Simulation summary

Within r2SCAN, Cu2NiSn (space group P4/mmm) is found to have an average volume per atom of 13.4 Å^3/atom. Measurements on Cu2NiSn (Fm-3m) find a volume of 13.26 Å³/atom (diffraction).

ordered In0.25Al0.75Sb0.625As0.375 (space group P3m1) (-1% isotropic strain within the (0001) plane) was studied in PBEsol, where its average volume per atom equals 27.7 Å^3/atom.

Within r2SCAN-L, MnV (space group Pm-3m) is found to have an average volume per atom of 11.8 Å^3/atom. Measurements on it find a volume of 12.19 Å³/atom (diffraction).

Within MACE-MPA-0 (machine-learned potential), TiIn2AlO6 (space group R3) (+1% isotropic strain within the (0001) plane) is found to have an average volume per atom of 11.3 Å^3/atom.

C4H9Cl2F3O3PSSb (space group P2_1/c) was studied in HSE06+D3(BJ) (remark: doubtful: the cell isn't fully relaxed), where its average volume per atom equals 13.5 Å^3/atom. In experiments on it, the volume is 13.84 Å³/atom (193 K, diffraction).

Within PET-OMat-S (machine-learned potential), Ti2MnAu9 (space group P4/mmm) is found to have an average volume per atom of 17.6 Å^3/atom.

SeO3 (space group Cmcm) (pressurized to 4 GPa) was studied in HSE06+D3, where its average volume per atom equals 15.9 Å^3/atom. In experiments on SeO3 (P-421c) at ambient pressure, the volume is 15.32 Å³/atom (diffraction).

RbCuMgS2 (space group Cmme) was studied in AM05, where its average volume per atom equals 24.4 Å^3/atom.

Within OFR2, Nb2MoNi (space group P4/mmm) is found to have an average volume per atom of 15.3 Å^3/atom.

Ta3V4 (space group I4/mmm) was studied in PBEsol, where its average volume per atom equals 15.0 Å^3/atom.

TiTa3C4 (space group C2/m) was studied in PBEsol, where its average volume per atom equals 10.7 Å^3/atom.

TaMoMn (space group Imma) was studied in PBEsol, where its average volume per atom equals 14.8 Å^3/atom.